Simulation summary

Compound, Symmetry, System, Theory, Remark, Result, measured
Cu23Ag24P, "P4mm, No. 99", treated as non-magnetic, DFT (r2SCAN), -, E_form 0.04 eV/atom, -
Ag3BiTe4, "R3m, No. 160", -, r2SCAN+rVV10, -, volumetric mass density 6.97 g/cm^3; signed distance to the hull of all other phases (positive above) 85 meV atom⁻¹; E_coh 2.80 eV/atom; total density of states (TDOS) at EF 0.22 per eV per atom, -
In4BiAs3, P-43m, -, r2SCAN+rVV10, -, G-modulus 24 GPa; Young's modulus E 62 GPa, -
Ti8In4CN3, "P-3m1, No. 164", -, DFT (r2SCAN), -, volumetric mass density 6.41 g/cm^3; signed distance to the hull of all other phases (positive above) 0 meV atom⁻¹; E_coh 5.41 eV/atom; total density of states (TDOS) at EF 0.54 per eV per atom, -
K2Mo9Se9, P63/m, -, DFT (r2SCAN), -, volumetric mass density 5.57 g/cm^3; signed distance to the hull of all other phases (positive above) -1 meV atom⁻¹; E_coh 4.52 eV/atom, -
TlAgV2O6, "C2/c, No. 15", "(100) facet, against: SiC", "band alignment (HSE06, as a correction to r2SCAN)", about 2.0 eV less on a face of like energy, conduction-band discontinuity ΔEC relative to cubic SiC at the HSE06 level 1.70 eV, -
Mn3Fe4, "I4/mmm, No. 139", (001) facet, the study of adsorption in BEEF-vdW (on RPBE's structures), -, Bayesian error estimate σ for the adsorption energy of oxygen (BEEF-vdW) 0.25 eV, -
Cd2ZnS3, Imm2, -, HSE06+D3, -, magnetization M 0.00 μ_B/atom, -
LaAsO4, I41/a, -, "HSE06 (on a learned potential's structures, which DFT didn't relax again where its forces were small, with any size correction from that potential's own relaxations, and in HSE06's lattice)", -, HSE06 diffusion barrier for interstitial copper along the most favourable path 1.169 eV, -
PuIn5, Cmmm, -, DFT (r2SCAN), -, volumetric mass density 8.88 g/cm^3; E_coh 2.78 eV/atom; total density of states (TDOS) at EF 0.66 per eV per atom, -
Zn2Mn3O8, "C2/m, No. 12", -, DFT (r2SCAN), -, volumetric mass density 5.32 g/cm^3; signed distance to the hull of all other phases (positive above) 10 meV atom⁻¹; E_coh 4.64 eV/atom, Zn2Mn3O8 (ordered spinel): density = 5.06 g/cm³ (X-ray density)
Al5C3N, "P63mc, No. 186", -, hybrid DFT (HSE06), -, calculated band-gap energy 1.61 eV, "Al5C3N (alloy, P63/mmc): band gap = 2.2 eV"